Calculated properties

Calculations on AlNbO4 (P2) with r2SCAN+D3(BJ) yield an energy of formation of -2.89 eV/atom. Calculations on neutral nickel on the chromium site in CrF7Na2Ni (Imma) (pure-element reservoirs, 44-atom supercell) with r2SCAN+rVV10 (remark: not the ground state; doubtful: it includes the strain energy of another functional's geometry) yield a defect formation energy of 4.45 eV. With SCAN, we obtain for the (110) surface plane of ClTl (Fm-3m) (11.2 Å thin film) a calculated smallest direct gap of 2.463 eV. As measured, bulk ClTl (Pm-3m) has a smallest direct gap of 3.42 eV. Calculations on a sheet of Sn2InSbTe5 (Cmc21) (1 layer) with vdW-DF-C09 yield a mean electron mass of 0.42 m_e. With HSE06, we obtain for a neutral Ag-on-Ga antisite in ScAgGa (P-6m2) (36-atom cell) a density of states within about 0.4 eV of the Fermi level of 0.439 states/eV per atom. With r2SCAN+rVV10, we obtain for a cobalt-for-copper substitution (9-fold site) in Cu8Ni4Sr (I4/mmm) (Co doping level: 12.5%) a density of states within about 0.4 eV of the Fermi level of 0.626 states/eV per atom, a spin polarisation near the Fermi level of -37.98 %, a net spin moment of the cell of 3.023 μB and a largest spin moment on one atom of 1.994 μB. Calculations on Ta substituting for Np (next to 4 O and 2 S) in Np4SO3 (Pm-3m) (6.25% Ta) with PBEsol yield a net spin moment of the cell of 50.8 μB and a largest spin moment on one atom of 3.172 μB. Calculations on the (110) surface plane of Cu4Mo (I4/mmm) (3.6 Å thin film) with LDA yield a work function of 4.63 eV. With HISS, we obtain for the (10-10) surface plane of AgGa2Pd2Sc (P-3m1) (7.6 Å thin film) (remark: doubtful: it includes the strain energy of another functional's geometry) a surface energy of 1.41 J/m2. With r2SCAN+SOC, we obtain for the (110) surface plane of Al4CaPt (Cmcm) (12.1 Å thin film) (remark: doubtful: the cells may differ in a second way, such as a distortion that only some of them made, so their differences needn't come from the stated change) a work function of 3.63 eV. With HSE06, we obtain for a neutral sodium vacancy defect in NaO2Tl (P63/mmc) (pure-element reservoirs, 32-atom supercell) (remark: doubtful: it includes the strain energy of another functional's geometry) a defect formation energy of 4.48 eV. With r2SCAN, we obtain for the (010) surface plane of In2MnNiO6 (P21/c) (8.0 Å thin film) an electron affinity of 5.00 eV. With HSE06, we obtain for the (010) surface plane of Cl5Cs2Tl3 (C2/m) (4.6 Å thin film) a surface energy of 0.08 J/m2. Calculations on the (001) surface plane of GeMo5Nb6 (Immm) (6.8 Å thin film) with HSE06 yield a calculated band gap of 0.00 eV. With r2SCAN+SOC, we obtain for a silicon-for-bismuth substitution (next to 6 Cu) in AuBi2Cu5Sn4 (P3m1) (site fraction 1/6) (remark: doubtful: it includes the strain energy of another functional's geometry) a substitution energy of 0.25 eV. Calculations on the (110) surface plane of AuPd3Zn4 (P4/mmm) (4.1 Å thin film) with PBEsol (remark: doubtful) yield a density of states within about 0.2 eV of the Fermi level of 0.340 states/eV per atom. Calculations on the (11-20) surface of BaPdSbO6 (P312) (10.5 Å film) with BLYP yield an electron affinity of 6.46 eV. Calculations on a gallium-for-zinc substitution in CaInZn (P31m) (site fraction 1/9) with PET-OMat-S (machine-learned potential) yield a substitution energy of -0.21 eV. Calculations on the (100) surface of MgCdZnTe3 (Imm2) (8.9 Å film) with HSE06 yield an electron affinity of 3.35 eV. Calculations on Ir substituting for Sn (6-fold site) in Sn3O4 (P21/c) (1 in 12) with MS0 yield a net spin moment of the cell of 0.999 μB and a largest spin moment on one atom of 0.683 μB. With MACE-MPA-0 (machine-learned potential), we obtain for CsKMgS4Sn (I222) a volume of 29.1 Å³/atom. With PBEsol, we obtain for the (11-20) surface plane of F6TaTl (R-3m) (7.8 Å thin film) an ionization energy of 8.87 eV. With SG4, we obtain for Bi substituting for Cu (site 2 of 2) in Cu3SbSe4 (I-42m) (1 in 24) a density of states within about 0.4 eV of the Fermi level of 0.398 states/eV per atom. With HSE06, we obtain for the (11-20) surface plane of AsGa4InP4 (R3m) (5.9 Å thin film) a calculated smallest direct gap of 1.251 eV. Calculations on neutral scandium on the hafnium site in Hf2N6Sc3Zr (C2/m) (supercell of 36 atoms) with PBEsol yield a density of states within about 0.4 eV of the Fermi level of 0.214 states/eV per atom. With LDA, we obtain for CoRhTaZn (I-4m2) a density of states within about 0.2 eV of the Fermi level of 0.370 states/eV per atom and a mean Fermi velocity of 5.112 10⁵ m/s. With r2SCAN, we obtain for a 2D sheet of FeO6Pd2 (P-31m) (3 monolayers) a work function of 7.21 eV. Calculations on Sc3Zr (Pmmn) with HSE06 yield a volume of 24.5 Å³/atom. Calculations on LaOS (Cmce) with SevenNet-l3i5 (machine-learned potential) yield a volume of 19.7 Å³/atom. As measured, LaOS (Cmce) has a volume of 19.43 Å³/atom (diffraction). With r2SCAN, we obtain for C5HfNb2Ti2 (R3m) a lattice constant a of 3.155 Å and a lattice constant c of 38.51 Å. With OFR2, we obtain for AlGeSc (I4/mmm) a volume of 17.6 Å³/atom. With r2SCAN, we obtain for a neutral ruthenium vacancy defect (site 1 of 3) in Al6CoRu5 (P4/mmm) (supercell of 24 atoms) a density of states within about 0.4 eV of the Fermi level of 0.665 states/eV per atom.